DFT results

CdP2 [Pna21] was studied in DFT-HSE06, where its theoretical band-gap energy equals 2.11 eV. In experiments on CdP2 (P43212), the band gap is 2.06 eV (single crystal, 300 K).
Mg2SrSb2 [P-3m1] was studied in DD-r²SCANH with spin-orbit coupling, where its theoretical band-gap energy equals 1.59 eV.
BiPbHg2Sr2 [P3m1] was studied in DFT-HSE06, where its theoretical band-gap energy equals 0.00 eV.
Lu2S3 (lutetium sulfide) [Pnma] was studied in r²SCAN+rVV10, where its theoretical band-gap energy equals 0.92 eV. In experiments on Lu2S3 (corundum, R-3c), the band gap is 3.18 eV.
Within DFT-HSE06, NbNCl2 [Imm2] is found to have a theoretical band-gap energy of 1.53 eV.
PtGe2O6 [P-31m] was studied in DFT-HSE06, where its theoretical band-gap energy equals 2.61 eV.
Within DFT-PBEsol, Pt3Y7 [P63mc] is found to have a theoretical band-gap energy of 0.00 eV. Experimentally, it has a band gap of 0 eV (D10_2, a metal, no gap).
Within DFT-HSE06, ZnNaP [Pnma] is found to have a theoretical band-gap energy of 1.94 eV.
WO2I2 (tungsten dioxydiiodide) [C2/c] was studied in DFT-HSE06, where its theoretical band-gap energy equals 0.40 eV.
Within r²SCAN+rVV10, In4CdBr6 [R32] is found to have a theoretical band-gap energy of 2.06 eV.
klockmannite copper(II) selenide was studied in DFT-r2SCAN, where its theoretical band-gap energy equals 0.00 eV.
Ag2S (silver sulfide) [Cmcm] was studied in DFT-HSE06, where its theoretical band-gap energy equals 1.68 eV. In experiments on Ag2S (P21/c), the band gap is 1.0 eV (diffuse reflectance spectroscopy).
TlInSe2 [I4/mcm] was studied in HSE06+D3, where its theoretical band-gap energy equals 0.93 eV. Experimentally, it has a band gap of 1.2 eV (indirect).
IrTlBr6 [R-3m] was studied in DFT-HSE06, where its theoretical band-gap energy equals 1.32 eV.
RuZn3 [Pm-3m] was studied in DFT-r2SCAN, where its theoretical band-gap energy equals 0.00 eV.
BiCsO2 [C2/c] was studied in DD-r²SCANH with spin-orbit coupling, where its theoretical band-gap energy equals 4.30 eV.